Computed values

crystal	space group	system	functional	result	lab value
orthorhombic SrBiO2Cl	Cmcm	-	HSE	calculated band-gap energy 4.50 eV	band gap 3.5 eV (powder)
tetragonal FeIr4	I4/m	j: 0.62, double counting: fixed, bands: pbesol, kelvin: 600	PBEsol+DMFT at 600 K with J = 0.62 eV and a fixed double counting	proportion of states on the magnetic ions at the poorer edge of the DMFT band gap, defined as 0 if the gap is absent or set by a broad band 0.00 %	-
rhombohedral Hf2NbFe8Al	R3m	-	r²SCAN	largest local moment 2.47 μB; Js 1.07 T; spin polarization ratio at the Fermi energy (absolute value) 3 %; energy by which FM order is favored over the best competing order 83 meV per magnetic atom	-
Na3VO4	Pmn21	-	r²SCAN	bulk modulus K 50 GPa	-